Computed values

| formula | symmetry | method | result | experimental value |
|---|---|---|---|---|
| AuAgCd2 | #225 | GGA-PBEsol | density ρ 12.07 g/cm³; nearest-neighbor distance averaged over all atoms 2.871 Å; a-axis length 6.631 Å; average of the 8 shortest interatomic distances from the Cd site 2.871 Å | a = 6.646 Å (diffraction) |
| NbVN2 | P-6m2 | GGA-PBEsol | density ρ 7.466 g/cm³; nearest-neighbor distance averaged over all atoms 2.109 Å; a-axis length 2.837 Å; lattice constant c 5.485 Å; average of the 6 shortest interatomic distances from the Nb site 2.194 Å | - |